{"compound": "Mg3Zn3S4Te2", "space_group": "P3m1", "method": "HISS", "volume [Å³/atom]": 24}
{"compound": "ScAlN2", "space_group": "R3m", "method": "PET-OMAD-S (machine-learned potential)", "volume [Å³/atom]": 12}
{"compound": "ordered Si0.5Ge0.5", "space_group": "P63/mmc", "method": "rSCAN", "volume [Å³/atom]": 18}
{"compound": "ordered Hg0.75Zn0.25Se0.5Te0.5", "space_group": "Amm2", "method": "r²SCAN+D3(BJ)-ATM", "volume [Å³/atom]": 30}
{"compound": "Nb2O5", "space_group": "C2/m", "system": "+3% [001] uniaxial strain", "method": "MS-B86bl", "remark": "doubtful: it relaxed to a cell whose proportions differ from the given one's by over 8%", "volume [Å³/atom]": 19, "lab value": "unstrained Nb2O5 (C2/m): volume 14.64 Å³/atom (diffraction)"}
{"compound": "Cd4HgSSe4", "space_group": "R3m", "method": "DFT (PBEsol)", "volume [Å³/atom]": 28}
{"compound": "PtPd2", "space_group": "Cmcm", "system": "-1.5% [001] uniaxial strain", "method": "rev-vdW-DF2", "volume [Å³/atom]": 15}
{"compound": "Ta2Ag", "space_group": "P4/nmm", "method": "EAM (force field)", "remark": "doubtful: it relaxed to a cell whose proportions differ from the given one's by over 8%", "volume [Å³/atom]": 18}
{"compound": "CoPd3", "space_group": "P4/mmm", "method": "SOGGA", "volume [Å³/atom]": 13}
{"compound": "Hf3S2Se3Te", "space_group": "P3m1", "method": "r²SCAN+rVV10", "volume [Å³/atom]": 25}
{"compound": "AuCuCl6", "space_group": "R-3", "method": "rev-vdW-DF2", "volume [Å³/atom]": 22}
{"compound": "Sc2RuAl", "space_group": "Fm-3m", "method": "DFT-LDA", "volume [Å³/atom]": 17}
{"compound": "RbLaSnBr6", "space_group": "P312", "method": "DFT (r2SCAN)", "volume [Å³/atom]": 42}
{"compound": "Sb2Ti4O11", "space_group": "C2/m", "method": "hybrid DFT (HSE06)", "volume [Å³/atom]": 12}
{"compound": "TaAu", "space_group": "Cmme", "system": "under 10 GPa pressure", "method": "SCAN+rVV10", "volume [Å³/atom]": 16}
{"compound": "Sc2O", "space_group": "P-3m1", "method": "vdW-DF-cx", "volume [Å³/atom]": 15}